When C7Ta5W2 (R-3m) ((0001) in-plane biaxial strain of +1.5%) is calculated with r²SCAN, the unit cell dimension a is 3.184 Å, the unit-cell parameter c is 53.10 Å, the mass per unit volume is 14.50 g/cm³, the average nearest-neighbor distance is 2.219 Å, the shortest W–neighbor distance in the first coordination shell is 2.176 Å and the maximum distance from W to its first-shell neighbors is 2.240 Å.

When Ba8Bi4FN (C2/m) is calculated with HSE06@PBE (remark: doubtful: the step to a band edge, which was taken from another method's bands, may not hold here), the theoretical band-gap energy is 1.0 eV.

When Li2FCl (P4/mmm) is calculated with PBEsol, the V/N is 13 Å3/atom.

When ordered W0.5Mo0.5O2 (P-6m2) is calculated with PBE+D3(BJ), the theoretical direct band gap is 1.287 eV.

When fluorite-type cobalt disilicide is calculated with LDA, the electronic DOS in a window of about ±0.2 eV centered on the Fermi energy is 0.333 states/eV per atom and the average vF is 7.654 10⁵ m/s.

When ordered Sn0.5Ge0.5Se0.5Te0.5 (Amm2) ((001) in-plane biaxial strain of -1.5%) is calculated with PBE, the strain energy is 5.279 meV/atom and the half-trace of the in-plane stress tensor (compression negative) is -2.031 GPa.

When Au2HgSiTe4 (I-42m) is calculated with PBEsol, the V/N is 30 Å3/atom.

When alpha-CsPbI3 (Pm-3m) (at 1 GPa) is calculated with PET-MAD-S 1.6+D3(BJ) (machine-learned potential) (remark: without LO-TO splitting), the ω_max(Γ) is 107 cm^-1.

When ordered WSe1.25Te0.75 (P3m1) is calculated with HSE06@PBE, the theoretical direct band gap is 1.448 eV.

We ran SevenNet-0 (machine-learned potential) on ordered Mg0.375Cd0.625O (Pm) (remark: without LO-TO splitting) and found that its ω_max(Γ) is 515 cm^-1.

When KFe2As2 (I4/mmm) (+1% uniaxial strain along [100]) is calculated with PBEsol, the net magnetic moment μ is 0.3 Bohr magnetons per atom.

When B2 CuZn is calculated with LDA, the electronic DOS in a window of about ±0.2 eV centered on the Fermi energy is 0.237 states/eV per atom and the average vF is 13.12 10⁵ m/s.

When TiVO4 (Cmmm) is calculated with MS2, the theoretical band-gap energy is 0.0 eV.

We ran LDA on tritungsten carbide (Pnma) ((010) in-plane biaxial strain of -2.4%) and found that its V/N is 12 Å3/atom.

When SrLaCuO4 (Cmmm) is calculated with rSCAN (remark: doubtful: the average over energy may be far from the value at the Fermi level itself, and can even change the other way), the electronic DOS in a window of about ±0.4 eV centered on the Fermi energy is 0.258 states/eV per atom.

When titanium monoxide (P6_3/mmc) is calculated with r²SCAN (remark: doubtful: it includes the strain energy of another functional's geometry), the relative total energy (C2/m phase taken as zero) is 51.84 meV/atom.

We ran PET-MAD-S 1.6 (machine-learned potential) on Sc4BN5 (C2/m) and found that its V/N is 10 Å3/atom.

We ran PBEsol on K4HgAs2 (R-3m) and found that its mass per unit volume is 3.223 g/cm³, its average nearest-neighbor distance is 2.980 Å, its unit cell dimension a is 5.713 Å, its unit-cell parameter c is 27.71 Å and its mean distance between the mercury site and the 2 closest atoms is 2.487 Å. As measured, it has a = 5.763, c = 27.696 Å (diffraction).

We ran PET-OMat-S (machine-learned potential) on Co2Nb3NiSi3 (P3m1) and found that its G_Hill is 60.16 GPa, its Young's modulus E in the Hill approximation is 160.8 GPa, its stiffness matrix element C11 is 256.0 GPa, its stiffness matrix element C12 is 104.3 GPa, its stiffness matrix element C13 is 124.7 GPa and its stiffness matrix element C33 is 259.9 GPa.

When Ti2Se3Te (P3m1) is calculated with PBE+D3(BJ), the mass per unit volume is 5.737 g/cm³, the average nearest-neighbor distance is 2.591 Å, the unit cell dimension a is 3.491 Å, the unit-cell parameter c is 12.63 Å and the mean distance between the titanium site and the 6 closest atoms is 2.615 Å.

We ran RPBE on ordered Ba0.5Sr0.5Hf0.5Zr0.5O3 (P2/m) (under 2 GPa pressure) and found that its V/N is 15 Å3/atom.

We ran MACE-MPA-0 (machine-learned potential) on Co3Sn2S2 (R-3m) (+4.5% biaxial strain in the (10-10) plane) and found that its strain energy is 33.12 meV/atom and its half-trace of the in-plane stress tensor (compression negative) is 6.666 GPa.

We ran PBEsol on cubic La2O3 (Ia-3) and found that its mass per unit volume is 6.038 g/cm³, its average nearest-neighbor distance is 2.397 Å, its unit cell dimension a is 11.28 Å and its mean distance between the lanthanum site and the 6 closest atoms is 2.424 Å. Experimentally, it has a density of 5.898 g/cm³ (cubic) and a = 11.36 Å (cubic).

When AsGaIn3N3 (P3m1) ((11-20) in-plane biaxial strain of +2%) is calculated with SevenNet-0 (machine-learned potential) (remark: doubtful: it relaxed to a cell whose proportions differ from the given one's by over 8%; without LO-TO splitting), the ω_max(Γ) is 479 cm^-1.

When CoNi3Si8 (Cmmm) is calculated with PBEsol, the V/N is 13 Å3/atom.

When AuScZn2 (Fm-3m) is calculated with PBEsol, the electronic DOS in a window of about ±0.2 eV centered on the Fermi energy is 0.326 states/eV per atom and the average vF is 6.503 10⁵ m/s.

When LuNbO8ScTa (P2) ((010) in-plane biaxial strain of +4.5%) is calculated with PBEsol, the V/N is 13 Å3/atom.

When NiAl5 (C2/m) is calculated with PET-OMat-S (machine-learned potential), the V/N is 15 Å3/atom.

We ran PW91 on AuIn4Ni7 (P-6m2) and found that its electronic DOS in a window of about ±0.4 eV centered on the Fermi energy is 0.669 states/eV per atom.

We ran PBE on a sheet of ScInNb2S4Se4 and found that its electronic DOS in a window of about ±0.2 eV centered on the Fermi energy is 0.183 states/eV per atom.

When CoNiSi6Ti (P3m1) is calculated with r²SCAN (remark: doubtful: it includes the strain energy of another functional's geometry), the formation enthalpy is -0.4 eV/atom.

When BeCdP4Si2 (I-4) (under 4 GPa pressure) is calculated with PBE, the V/N is 18 Å3/atom.